At the r2SCAN level, trigonal B2Hf3O in P3m1 shows a volume of 13 Å³ per atom.
In the lab, HfTe5 (Cmcm) shows a volume of 32.95 Å³/atom (diffraction). At the vdW-DF3-opt2 level, HfTe5 in Cmcm shows a volume of 33 Å³ per atom.
At the r2SCAN level, tetragonal Bi3CoHf3Rh2 in I-4m2 shows a volume of 21 Å³ per atom.
At the HSE06 level, trigonal Ge3Se2 in P-3m1 shows a volume of 25 Å³ per atom.
At the r2SCAN level, HfIrSn in P-62m shows a volume of 19 Å³ per atom.
At the r2SCAN level, CsVS2 in I-42d shows a volume of 30 Å³ per atom.
At the r²SCANh level, monoclinic Ca2O6RhV in P21/c shows a volume of 11 Å³ per atom.
In experiments on AlRu (Pm-3m), the volume is 13.39 Å³/atom (diffraction). At the r2SCAN level, CsCl-type AlRu shows a volume of 13 Å³ per atom.
When AuI (P42/ncm) is measured, the volume is 32.48 Å³/atom (diffraction). According to r2SCAN, tetragonal AuI in P42/ncm has a volume of 35 Å³ per atom.
According to r²SCAN+rVV10, HgCdTe2 in P-4m2 has a volume of 35 Å³ per atom.
At the PBEsol level, orthorhombic B4CrNd in Pbam shows a volume of 10 Å³ per atom.
According to r2SCAN, Na2CdF4 in Fd-3m has a volume of 15 Å³ per atom.
According to r²SCAN+U, orthorhombic MnO6PdPt2 in Cccm has a volume of 11 Å³ per atom.
According to r2SCAN, RuSb2S in P21/c has a volume of 23 Å³ per atom.
At the r2SCAN level, orthorhombic Co2W in Cmcm (nonmagnetic calculation) shows a volume of 12 Å³ per atom.
At the r²SCAN+rVV10 level, trigonal H3Rh in P-3m1 shows a volume of 7 Å³ per atom.
According to r2SCAN, orthorhombic IrS2ScSe in Pnma has a volume of 18 Å³ per atom.
At the r²SCAN+rVV10 level, trigonal Cu2GaP3S3Si2Zn in P31 shows a volume of 18 Å³ per atom.
At the HSE06 level, PdPt2Se3 in Pccm shows a volume of 20 Å³ per atom.
According to r2SCAN, orthorhombic AgCd2GaPo4 in Pmn21 has a volume of 36 Å³ per atom.
According to r2SCAN, rhombohedral CuIr3Y2 in R-3m has a volume of 17 Å³ per atom.
According to r2SCAN, cubic Ge4Ni3Zn3 in Im-3m has a volume of 15 Å³ per atom.
In the lab, BeSiN2 (Pna21) shows a volume of 8.36 Å³/atom (diffraction). According to r2SCAN, BeSiN2 in Pmc21 has a volume of 8 Å³ per atom.
According to r2SCAN, trigonal Al5N5Sc in P3m1 has a volume of 11 Å³ per atom.